Simulation summary

Task: estimate the HSE06@PBE result for defect chalcopyrite HgGa2Te4 (I-4).
Answer: calculated Eg (direct) 1.384 eV

Task: estimate the r²SCAN result for Ga4TeSe2S (P3m1, trigonal) (under biaxial strain of -4.5% in the (0001) plane, other dimensions fixed).
Answer: calculated Eg (direct) 0.996 eV

Task: estimate the GW (G0W0@PBE) result for Ga3YN4 (P3m1, trigonal).
Answer: calculated Eg (direct) 2.542 eV

Task: estimate the HSE06 result for HgZn4Se4Te (Imm2, orthorhombic) (under biaxial strain of +2.4% in the (001) plane, other dimensions fixed).
Answer: calculated Eg (direct) 1.191 eV

Q: What does LAK give for zinc blende aluminum arsenide (F-43m, cubic)?
A: The calculated Eg (direct) is 2.870 eV.
As measured, it has a smallest direct gap of 3.02 eV.

Q: What does PBE0@PBE give for GaAl3N4 (P3m1, trigonal) ((0001)-plane biaxial strain: -1.5%)?
A: The calculated Eg (direct) is 5.437 eV.
When Al0.75Ga0.25N (alloy, wurtzite, P63mc) is measured, the band gap is 5.25 eV (film, 300 K, deep-UV photoluminescence).

Q: What does PBE+D2 give for Ge4N4OS (Cm, monoclinic)?
A: The calculated Eg (direct) is 2.846 eV.

Task: estimate the GW (G0W0@PBE) result for HfSn3O8 (P-4m2, tetragonal).
Answer: calculated Eg (direct) 2.603 eV

Q: What does HSE06@PBE give for GaAlSb2 (Cm)?
A: The calculated Eg (direct) is 1.149 eV.

Q: What does PBE+D3(BJ) give for trigonal Te (P3121) (-1.5% biaxial strain in the (11-20) plane) (remark: doubtful: the gap is so narrow that the bands may be crossed or inverted)?
A: The calculated Eg (direct) is 0.065 eV.
Experimentally, unstrained Te (P3121) has a band gap of 0.33 eV.

Task: estimate the GGA-PBE result for B2 sodium chloride.
Answer: calculated Eg (direct) 4.460 eV
Measurements on NaCl (Fm-3m) find a band gap of 9.0 eV.

Task: estimate the LDA result for Mg3GeO4 (Cm, monoclinic).
Answer: calculated Eg (direct) 2.082 eV

Q: What does GGA-PBEsol give for Li4MgGeO4 (C2/m, monoclinic)?
A: The calculated Eg (direct) is 1.108 eV.

Q: What does WC give for Sr3HfSnO7 (I4mm, tetragonal)?
A: The calculated Eg (direct) is 3.387 eV.

Q: What does HSEsol give for Ge9Si (R3m, rhombohedral) ([11-20] axis strained uniaxially by +2%)?
A: The calculated Eg (direct) is 0.755 eV.

Q: What does GW (G0W0@PBE) give for SnSiO4 (Cmmm) (-1.5% biaxial strain in the (001) plane, other dimensions held)?
A: The calculated Eg (direct) is 4.676 eV.

Task: estimate the GGA-PBEsol result for SrTiO3 (strontium titanate) (P4mm, tetragonal).
Answer: calculated Eg (direct) 2.243 eV
Measurements on SrTiO3 (cubic perovskite, Pm-3m) find a smallest direct gap of 3.77 eV (single crystal, 300 K, spectroscopic ellipsometry).

Task: estimate the SCAN result for SnSe2 (tin diselenide) (I4/m, tetragonal) (remark: doubtful: the gap is so narrow that the bands may be crossed or inverted).
Answer: calculated Eg (direct) 0.062 eV
In the lab, SnSe2 (CdI2 type (C6), P-3m1) shows a smallest direct gap of 1.62 eV (direct transition, optical absorption).

Q: What does GGA-PBE give for LaAgTi2O6 (P4/mmm, tetragonal) ((001)-plane biaxial strain: +3.6%)?
A: The calculated Eg (direct) is 2.058 eV.

Q: What does GGA-PBE give for CsPbI3 (P4/mbm)?
A: The calculated Eg (direct) is 1.589 eV.

Q: What does HSE06@PBE give for Pb2ZnF6 (I4/mmm, tetragonal)?
A: The calculated Eg (direct) is 6.256 eV.

Task: estimate the GGA-PBE result for Ga2PAs (P-4m2, tetragonal).
Answer: calculated Eg (direct) 0.805 eV
In experiments on GaP0.5As0.5 (alloy, F-43m), the smallest direct gap is 2.04 eV (polycrystal, 1e+17 carriers per cm³, 300 K, electroreflectance).

Q: What does GW (G0W0@PBE) give for rock salt magnesium sulfide (Fm-3m, cubic)?
A: The calculated Eg (direct) is 5.203 eV.

Task: estimate the GFN1-xTB (tight binding) result for anatase TiO2 (I41/amd) (+1% biaxial strain in the (110) plane, other dimensions held).
Answer: calculated Eg (direct) 1.773 eV
In the lab, unstrained TiO2 (anatase, I41/amd) shows a smallest direct gap of 3.98 eV (experiment quoted from earlier work).

Q: What does PBEsol+D3(BJ) give for trigonal Se (P3221) (-2.25% uniaxial strain along [11-20], other dimensions held) (remark: doubtful: it relaxed to a cell whose proportions differ from the given one's by over 8%)?
A: The calculated Eg (direct) is 0.095 eV.
When unstrained Se (P3221) is measured, the smallest direct gap is 1.95 eV (at an unstated temperature).

Q: What does HSEsol give for ZrSi2O6 (C222, orthorhombic)?
A: The calculated Eg (direct) is 6.903 eV.

Q: What does HSE06@PBE give for InF3 (R-3c) (at 10 GPa)?
A: The calculated Eg (direct) is 6.526 eV.
When InF3 (R-3c) at ambient pressure is measured, the band gap is 8.2 eV.

Task: estimate the GW (G0W0@PBE) result for AlSb (F-43m) (+3% biaxial strain in the (001) plane, other dimensions held).
Answer: calculated Eg (direct) 1.548 eV
Experiment gives unstrained AlSb (zincblende, F-43m) a smallest direct gap of 2.22 eV.

Q: What does HSE06@PBE give for K4CdP2 (R-3m) (+1.6% uniaxial strain along [11-20])?
A: The calculated Eg (direct) is 1.521 eV.

Task: estimate the GW (G0W0@PBEsol) result for argutite (germanium dioxide) ((001)-plane biaxial strain: +1%).
Answer: calculated Eg (direct) 3.538 eV
In the lab, unstrained GeO2 (rutile, P42/mnm) shows a band gap of 4.68 eV.

Q: What does HSE06@PBE give for beta-indium monoselenide ((0001)-plane biaxial strain: -0.8%)?
A: The calculated Eg (direct) is 1.134 eV.
In the lab, unstrained InSe (P63/mmc) shows a band gap of 1.34 eV (single crystal, 17 K, optical absorption edge).

Task: estimate the HSE06@PBE result for SiO2 (silica) (P6322, hexagonal) ((0001)-plane biaxial strain: +1.2%).
Answer: calculated Eg (direct) 7.236 eV
In the lab, unstrained SiO2 (P42/mnm) shows an optical gap of 8.75 eV (single crystal, 290 K, optical absorption threshold).